Computed values

| formula | symmetry | case | functional | theoretical band gap [eV] | measured |
|---|---|---|---|---|---|
| orthorhombic GeSi2C3 | Imm2 | - | rSCAN | 0.00 | - |
| lonsdaleite Si | - | - | GW (G0W0@LDA) | 1.02 | band gap = 1.2 eV (4-layer polytype, optical transmission) |
| Na5AuO2S | P4/mmm | -2.4% biaxial strain in the (001) plane, other dimensions held | PBE0@PBE | 4.12 | - |
| alpha-CsCl | - | (111) biaxial strain, ε = +0.5% | PBE0@PBE | 7.43 | unstrained CsCl (Pm-3m): band gap = 8.3 eV |
| WMoS4 | C2/m | at 1.5 GPa | PBE+D3(BJ) | 0.71 | WMoS4 (alloy, P63/mmc) at ambient pressure: band gap = 1.4 eV (photoluminescence at ambient conditions) |
| Lu2Sc2InGa2N7 | Imm2 | - | DFT-HSE06 | 2.18 | - |
| monoclinic zirconium vanadium selenide (ZrVSe4) | Pc | +1.6% (001) biaxial strain, out-of-plane dimension fixed | DFT (LDA) | 0.00 | - |
| monoclinic Pb6SSe2Te3 | C2 | - | DFT-HSE06 | 1.04 | - |
| GaBS2 | P-6m2 | +2.4% biaxial strain in the (0001) plane, other dimensions held | DFT (LDA) | 1.11 | - |
| rhombohedral FeF3 | R-3c | +3% biaxial strain in the (0001) plane | PBE+U | 3.97 | - |
| orthorhombic GeSi11 | Pmm2 | ε_[010] = +1%, uniaxial | GW (G0W0@PBE) | 0.90 | - |
| Ge9Si | I-4m2 | - | DFT-PBE | 0.28 | - |
| trigonal ruthenium cobalt platinum silicide (RuCoPtSi6) | P3m1 | - | DFT-r2SCAN | 0.00 | - |
| GaAlN2 | P3m1 | - | GW (G0W0@PBE) | 4.31 | - |
| trigonal SnSi5C6 | P31m | - | DFT-PBE | 2.47 | - |
| Zr5SiN8 | F-43m | - | PBE0@PBE | 2.55 | - |
| rhombohedral CrRuCN | R3m | under 5 GPa | DFT-PBE | 0.00 | - |
| t-ZrO2 | - | +2.4% (001) biaxial strain, out-of-plane dimension fixed | GW (G0W0@PBE) | 5.08 | unstrained ZrO2 (tetragonal, P42/nmc): band gap = 5.8 eV |
| cadmium iodide (CdI2) | - | sheet | DFT-PBE | 2.48 | - |
| delafossite InCuO2 | R-3m | (0001) biaxial strain, ε = +0.75% | DFT-PBE | 0.24 | - |
| SiGe | Imm2 | +1.6% uniaxial strain along [100] | DFT-HSE06 | 0.82 | Si0.5Ge0.5 (alloy, amorphous): optical gap = 1.43 eV (film, hydrogenated a-Si,Ge:H, about 50 at.% Ge, magnetron sputtered, Tauc plot) |
| cubic aluminum gallium phosphide (Al3GaP4) | P-43m | ε_[001] = -0.75%, uniaxial | HSE06@PBE | 2.24 | - |
| cubic LaAlO3 | Pm-3m | +2.4% biaxial strain in the (111) plane | GW (G0W0@PBE) | 4.62 | unstrained LaAlO3 (R-3c): band gap = 5.6 eV (single crystal, optical measurement) |
| LiMgIn2 | F-43m | - | DFT-PBE | 0.00 | - |